{"compound": "cubic Laves phase YAl2", "system": "neutral missing Al atom, 24 atoms per supercell", "method": "SCAN", "density of states within about 0.4 eV of the Fermi energy [states/eV per atom]": 0.563}
{"compound": "MgZnSn2O6", "space_group": "R3", "method": "SevenNet-l3i5 (machine-learned potential)", "C44 [GPa]": 41.82, "max. Γ phonon freq. (computed cell) [1/cm]": 596.9, "ν_VRH": 0.323, "isotropic aggregate V_P [km s⁻¹]": 6.039, "aggregate shear-wave velocity V_S [km s⁻¹]": 3.085, "elastic-constant Debye temperature T_D [K]": 451.6}
{"compound": "InVC2", "space_group": "P3m1", "method": "LAK", "density of states within about 0.4 eV of the Fermi energy [states/eV per atom]": 0.326}
{"compound": "ScInN2", "system": "(010)-cut slab, ~8 Å slab cut parallel to {110} of the cubic parent structure, with Y occupying the outermost Sc sites", "method": "DFT-PBEsol", "work function φ [eV]": 3.70}
{"compound": "wurtzite GaP", "experiment": "GaP (F-43m): volume 20.24 Å³/atom (diffraction)", "method": "SevenNet-l3i5+D3(BJ) (machine-learned potential)", "mean atomic volume [Å³ per atom]": 20.2}
{"compound": "PbSi3", "space_group": "R3m", "system": "P on the Si site (next to 3 Pb and 1 Si), substituted fraction x = 1/21", "method": "DFT-PBE", "remark": "doubtful", "density of states within about 0.4 eV of the Fermi energy [states/eV per atom]": 0.185}
{"compound": "FePd", "space_group": "R-3m", "system": "(11-20) facet, 8.0 Å thin film", "method": "DFT (LDA)", "density of states within about 0.2 eV of the Fermi energy [states/eV per atom]": 0.872, "spin polarization near E_F [%]": -66.20, "maximum local spin moment [μ_B]": 3.140}
{"compound": "WVS4", "space_group": "Amm2", "system": "neutral antisite S on the W sublattice, 24-atom simulation cell, -3% equibiaxial strain parallel to (10-10)", "method": "PBE+D3(BJ)", "remark": "doubtful", "net spin magnetisation per cell [μ_B]": 1.975}
{"compound": "ZrWSi", "space_group": "Ima2", "method": "PW91", "density of states within about 0.2 eV of the Fermi energy [states/eV per atom]": 0.547}
{"compound": "1T-PtSSe", "system": "nanosheet, 3L", "method": "DFT (r2SCAN)", "remark": "doubtful", "electron affinity χ [eV]": 5.81}
{"compound": "LiPtGa2", "space_group": "Fm-3m", "system": "Mg substituting for Ga, 1 in 16", "method": "DFT-PBEsol", "cell parameter a [angstrom]": 6.114, "mean dopant-site bond length (CN = 8) [angstrom]": 2.702, "relative variation of the volume per atom [%]": 0.751}
{"compound": "face-centered cubic Sn", "system": "(110) facet, 6.8 Å thin film", "experiment": "Sn (I41/amd): mean surface energy 0.685 J/m² (at the melting point)", "method": "DFT (LDA)", "γ_surf [J/m2]": 0.41}
{"compound": "Ba2ScTaO6", "space_group": "Pmm2", "system": "neutral missing O atom (site 4 of 5), 30 atoms per supercell", "method": "DFT-PBE", "remark": "doubtful: the moment doesn't fit the electron count, so bands are partly filled on this k-mesh", "net spin magnetisation per cell [μ_B]": 1.167, "maximum local spin moment [μ_B]": 0.140}
{"compound": "Pb3CdTe4", "space_group": "R-3m", "system": "neutral native Te interstitial, 32-atom supercell, referenced to the pure elements", "method": "DFT-PBEsol", "remark": "doubtful", "E_f [eV]": 2.17}
{"compound": "Ba3SrPb4", "space_group": "Cm", "method": "DFT-PBE", "density of states within about 0.4 eV of the Fermi energy [states/eV per atom]": 0.501, "E_mix (ref. BaPb and SrPb, both Cmcm) [meV per atom]": 4.625}
{"compound": "PdNiSi2", "space_group": "Pmn2_1", "system": "(010) facet, 16.1 Å thin film", "method": "WC", "work function φ [eV]": 4.73}
{"compound": "La3Al11", "space_group": "C2/m", "system": "neutral La vacancy (site 2 of 2), 28-atom cell, La-rich", "method": "DFT-PBE", "remark": "doubtful: it includes the strain energy of another functional's geometry", "E_f [eV]": 3.18}
{"compound": "Ga2AlAs3", "space_group": "I-4m2", "system": "Mg on the Al site, substituted fraction x = 1/5", "method": "DFT-PBE", "cell parameter a [angstrom]": 4.097, "unit cell dimension c [angstrom]": 17.22, "mean dopant-site bond length (CN = 4) [angstrom]": 2.586, "relative variation of the volume per atom [%]": 0.990}
{"compound": "HfZn2Ge", "space_group": "P4/mmm", "system": "neutral missing Ge atom, 32 atoms per supercell", "method": "DFT-PBEsol", "density of states within about 0.4 eV of the Fermi energy [states/eV per atom]": 0.326}
{"compound": "Hf5NbCN5", "space_group": "P3m1", "system": "Zr on the Hf site (site 4 of 5), substituted fraction x = 1/15", "method": "r2SCAN+D3(BJ)-ATM", "remark": "doubtful: it includes the strain energy of another functional's geometry", "substitution energy E_sub [eV]": 0.04}
{"compound": "HfS3", "space_group": "P2_1/m", "experiment": "optical gap 2.8 eV (ZrSe3 type, optical absorption)", "method": "HSE06@PBE", "theoretical E_gap [eV]": 2.01}
{"compound": "CdI2-type MgI2", "experiment": "formation enthalpy -1.258 eV/atom (298 K)", "method": "PET-OMAD-S (machine-learned potential)", "remark": "doubtful: it includes the strain energy of another functional's geometry", "E_f [eV per atom]": -1.23}
{"compound": "CdZnS2", "space_group": "P3m1", "method": "DFT-PBEsol", "cell parameter a [angstrom]": 3.937, "unit cell dimension c [angstrom]": 13.07, "theoretical density [g cm⁻³]": 4.578, "⟨d_NN⟩ [angstrom]": 2.390, "shortest interatomic distance [angstrom]": 2.315}
{"compound": "NaLiTaNbO6", "space_group": "R3", "system": "neutral missing Li atom, 40 atoms per supercell", "method": "DFT-PBEsol", "net spin magnetisation per cell [μ_B]": 1, "maximum local spin moment [μ_B]": 0.076}
{"compound": "Ti2SiGe", "system": "(010)-cut slab, around 7 Å in thickness, indices relative to the ordered structure's axes", "method": "DFT-PBEsol", "work function φ [eV]": 4.05}
{"compound": "YInGeMoS8", "space_group": "I-4m2", "method": "DFT (LDA)", "remark": "doubtful: it includes the strain energy of another functional's geometry", "E_f [eV per atom]": -0.68}
{"compound": "MnMoN2", "space_group": "P6_3/mmc", "system": "(11-20) facet, 4.2 Å thin film", "method": "DFT (LDA)", "density of states within about 0.2 eV of the Fermi energy [states/eV per atom]": 0.774, "spin polarization near E_F [%]": -1.24}
{"compound": "HfPt2Se6", "space_group": "P-3m1", "system": "neutral O interstitial, 36-atom supercell, referenced to the pure elements", "method": "r2SCAN+rVV10", "remark": "doubtful: it includes the strain energy of another functional's geometry", "E_f [eV]": -0.97}
{"compound": "rosiaite-type SrSb2O6", "system": "(10-11) facet, 14.0 Å thin film", "method": "HSE06@PBE", "VBM depth below vacuum [eV]": 8.19}
{"compound": "orthorhombic Ni2Si", "system": "(010) facet, 3.7 Å thin film", "experiment": "Ni2Si (Pnma): work function 4.94 eV", "method": "DFT-PBE", "work function φ [eV]": 4.61}
{"compound": "Sn3PbSe2S2", "space_group": "P4/mmm", "method": "DFT (LDA)", "B_0 [GPa]": 65}
{"compound": "ScAl3O6", "space_group": "R3", "system": "neutral missing Al atom (site 2 of 3), 40 atoms per supercell", "method": "DFT-PBEsol", "average outward breathing displacement of the defect's nearest neighbours [angstrom]": 0.199, "maximum atomic displacement in the host lattice [angstrom]": 0.265}